crystal	symmetry	case	functional	remark	result	experimental value
CsCl-type CuTi	-	lattice parameters set to TiRu values	r2SCAN	-	magnetization M 0.47 Bohr magnetons per atom	-
Ge₂LaPtSi	I4mm, no. 107	-	HSE06	-	cell volume per atom 19.4 Å³/atom	-
CdMg2Se3	Immm	-	PBEsol	doubtful	static dielectric constant κ 23.5	-
NiPd₃Si₂	P4̄m2, no. 115	-	PET-OMat-S (machine-learned potential)	-	frequency of the lowest Γ-point optical mode (negative values denote imaginary frequencies) 108.0 1/cm	-
zinc tin diarsenide	R3m, no. 160	-	PET-OMat-S (machine-learned potential)	-	average κL at 300 K 9.451 W/mK; lattice contribution to the thermal conductivity normal to the c axis at 300 K 11.27 W/mK; phonon thermal conductivity along the c-axis at 300 K 5.808 W/mK; average lattice thermal conductivity of the isotopically pure crystal at 300 K 9.681 W/mK	ZnSnAs2 (chalcopyrite, I-42d): thermal conductivity 15 W/(m K) (300 K)
Sc2HfIn3	P4/mmm	-	TPSS	doubtful: the cells may be in different spin or electronic states, so their differences needn't come from the stated change	D(E) averaged from about 0.4 eV below to about 0.4 eV above EF 0.846 states/eV per atom	-
GaIn₃O₆	R3, no. 146	-	PBEsol	-	formation energy -1.68 eV atom⁻¹	-
AlAs₄In₂Sc	R3m, no. 160	-	rev-vdW-DF2	-	calculated minimum direct band gap 0.709 eV	-
AlGaMg	I4mm, no. 107	-	PBEsol	-	bulk resistivity at room temperature 9.2 micro-ohm cm	-
Hf3Rh6Zn2Ga	Immm	-	PBEsol	-	vL (polycrystal) 4.603 km/s; polycrystalline transverse sound velocity 1.892 km/s; elastic Debye temperature θD 258.9 K	-
CoCu3Al2	Cmmm	-	r2SCAN	-	cell volume per atom 12.0 Å³/atom	-
chalcopyrite cadmium tin diphosphide	-	shear strain of +6.75% between the [001] and [100] directions	HSE06	without LO-TO splitting	highest phonon wavenumber at q = 0 (without LO–TO splitting) 355 1/cm	-
MoRh3Zn2	P4/mmm	-	PET-OMat-S (machine-learned potential)	-	B0 194 GPa	-
Cd5HgS4Se2	C2	-	HSE06+D3(BJ)	-	cell volume per atom 21.8 Å³/atom	-
GaGeP	P3m1	+1.5% shear strain between [0001] and [11-20]	HSE06	-	calculated minimum direct band gap 1.499 eV; strain energy per atom 0.752 meV per atom; τ_shear 0.755 GPa	-
elemental tin	Cmcm, no. 63	-	vdW-DF3-opt2	-	D(E) averaged from about 0.4 eV below to about 0.4 eV above EF 0.109 states/eV per atom	-
Cu₂NiW	P4/mmm, no. 123	lattice parameters set to WRu₂Ni values	HSE06	without LO-TO splitting	highest phonon wavenumber at q = 0 (without LO–TO splitting) 223 1/cm	-
L10 PtV	-	-	PBEsol	-	cell volume per atom 13.7 Å³/atom	volume 14.08 Å³/atom (diffraction)
AgGa₂LaZn	I4̄m2, no. 119	-	PET-OMat-S (machine-learned potential)	-	stiffness matrix element C44 43.86 GPa; Poisson's ratio (Voigt–Reuss–Hill average) 0.284; vL (polycrystal) 4.044 km/s; polycrystalline transverse sound velocity 2.220 km/s; elastic Debye temperature θD 267.9 K	-
BeS	P-3m1	-	HSE06+D3	-	calculated electronic band gap 4.65 eV	BeS (F-43m): band gap 5.5 eV
MgNi2Zn3	P6/mmm	on the lattice of MgPd2Zn3	r2SCAN	without LO-TO splitting	highest phonon wavenumber at q = 0 (without LO–TO splitting) 271 1/cm	-
FeGaGe	F4̄3m, no. 216	-	HISS	-	B0 133 GPa	-
Al₃InP₂Sb₂	R3m, no. 160	+0.5% (0001) biaxial strain	PBEsol	without LO-TO splitting	highest phonon wavenumber at q = 0 (without LO–TO splitting) 422 1/cm	-
Sr2FeO3	Immm	-	PET-OMat-S (machine-learned potential)	-	cell volume per atom 15.4 Å³/atom	-
AlIn₂P₃	P6₃22, no. 182	-	LDA	doubtful: the cell and its end members may not have kept one structure	energy of mixing ΔE_mix (reference states: AlP and InP, both in space group P63/mmc) 66.40 meV per atom	-
Al₄Ga₂N₅P	P3m1, no. 156	+0.75% (112̄0) biaxial strain	HSEsol+SOC	-	D(E) averaged from about 0.4 eV below to about 0.4 eV above EF 0.035 states/eV per atom; strain energy per atom 1.338 meV per atom; average in-plane stress (σxx + σyy)/2 (tensile > 0) 2.568 GPa	-
Al₃AsGa₂N₄	R3m, no. 160	-	PBEsol+D3(BJ)	-	calculated electronic band gap 0.00 eV	-
chalcopyrite copper aluminium disulphide	-	+3% [001] uniaxial strain	r²SCAN+D3(BJ)	-	static dielectric constant κ 7.9	unstrained CuAlS2 (I-42d): static permittivity 7.78 (average over crystal directions)
AuCa₂Pd₃	R3̄m, no. 166	-	HSE06	-	calculated electronic band gap 0.00 eV	-
Ba₂O₆TiZr	Fm3̄m, no. 225	-	PBEsol	-	cell volume per atom 13.5 Å³/atom	-
AgMg₄Rh	P4/mmm, no. 123	at a pressure of 1.5 GPa	r2SCAN	-	ΔV/V -2.173 %	-
Co₃IrNb₂	R3̄m, no. 166	-	PBEsol	-	cell volume per atom 13.1 Å³/atom	-